compound; space group; system; expt.; functional; remark; result
AlLu₂O₆Sc; I4/m; -; -; SevenNet-0 (machine-learned potential); -; enthalpy of formation -3.31 eV/atom
FeMnPdPt; Cmmm; -; -; PBEsol; doubtful; mean density of states in a window of roughly ±0.2 eV centred on E_F 0.952 states/eV per atom
anatase-type stannic oxide; -; using the ZrO₂ cell parameters; unstrained SnO2 (P42/mnm): electron mass = 0.3 m_e (density-of-states); PBEsol; -; electron effective mass 0.18 m0
PbSiSb2; R3m; at 4 GPa; -; LDA; doubtful: the k-mesh, or the interpolation on it, may be too coarse; mean density of states in a window of roughly ±0.2 eV centred on E_F 0.374 states/eV per atom
AlCo₃Hf₂; P6₃/mmc; -; -; PBE; -; total magnetic moment per atom 0.00 Bohr magnetons per atom
GaRu; Pm3̄m; using the RuSi cell parameters; -; SevenNet-l3i5 (machine-learned potential); -; "VRH shear modulus G 69.75 GPa; VRH Young's modulus 192.8 GPa; second-order elastic constant C11 376.5 GPa; second-order elastic constant C12 218.7 GPa; second-order elastic constant C44 64.24 GPa; VRH Poisson's ratio 0.382"
InNaS; Pma2; -; -; PBEsol; -; mean density of states in a window of roughly ±0.4 eV centred on E_F 0.146 states/eV per atom
Bi2FeAlO6; R3; -1% uniaxial strain along [0001]; -; PBEsol; not the ground state; total magnetic moment per atom 0.50 Bohr magnetons per atom
SnF4; I4/mmm; -; -; PBE+D3(BJ); -; static ε_r 8.5
ordered AlAs₀.₂₅Sb₀.₇₅; I4̄2m; -; -; PBEsol; -; frequency of the lowest Γ-point optical mode (negative values denote imaginary frequencies) 66.49 1/cm
AuCr2MnO4; C2/m; -; -; PBE; -; volume 11.9 Å³/atom
NiZn₄; Im3̄m; -; -; PET-OMat-S (machine-learned potential); without LO-TO splitting; highest-frequency Γ mode without LO–TO splitting 291 1/cm
O₆Si₂Ti; C2; ε_biax = +1.6% in the (001) plane, all other strains zero; -; PBEsol; -; "E_strained − E_unstrained 0.893 meV/atom; avg. in-plane stress (+ = tension) 1.023 GPa"
cubic perovskite potassium niobium oxide; -; -; KNbO3 (P4mm): volume = 12.98 Å³/atom (diffraction); MS2; -; volume 13.1 Å³/atom
AlInN₅Sc₃; Cm; -; -; r2SCAN+rVV10; -; electron effective mass 0.46 m0
AlInO₆Sc₂; P6̄m2; -; -; mBJ; doubtful; directionally averaged hole effective mass (harmonic mean) 1.843 m0
cobalt; Cmcm; -; Co (phase not stated): ordered moment = 1.71 μB (for Co, spin moment, 3d plus 4s, neutron diffraction); LDA; -; "mean density of states in a window of roughly ±0.2 eV centred on E_F 1.441 states/eV per atom; average electron speed at the Fermi level 2.734 10⁵ m/s; spin polarization near E_F -4.94 %; maximum local spin moment 1.310 μ_B; relative energy E_rel (reference: I4/mmm structure) 143.4 meV/atom"
S₄SnZr; -; 2D form; -; PET-OMat-S (machine-learned potential); -; enthalpy of formation -0.92 eV/atom
Ti6CN5; P2/m; +1.12% shear strain between [010] and [100]; -; GFN1-xTB (tight binding); -; "E_strained − E_unstrained 0.412 meV/atom; shear stress 1.241 GPa"
cubic perovskite yttrium orthoaluminate; Pm3̄m; -; YAlO3 (Pnma): bulk modulus = 192 GPa (isothermal equation of state from diffraction to 8.8 GPa); LDA; -; bulk modulus K 228 GPa
ordered Ga₀.₅Al₀.₅Sb; P4̄m2; -; -; PBE+D3(BJ); without LO-TO splitting; highest-frequency Γ mode without LO–TO splitting 329 1/cm
ordered Zr₀.₂₅Ti₀.₇₅Co; P4/mmm; -; -; PBE; -; maximum local spin moment 0.920 μ_B
O₉PbSr₃Ti₂; P4/mmm; -; -; PBE; -; electron effective mass 0.31 m0
ordered SnS₀.₇₅Se₁.₂₅; Cm; Cm site ordering, fraction of unlike pairs = 33%; -; r2SCAN+D3(BJ); doubtful: it includes the strain energy of another functional's geometry; enthalpy of formation -0.49 eV/atom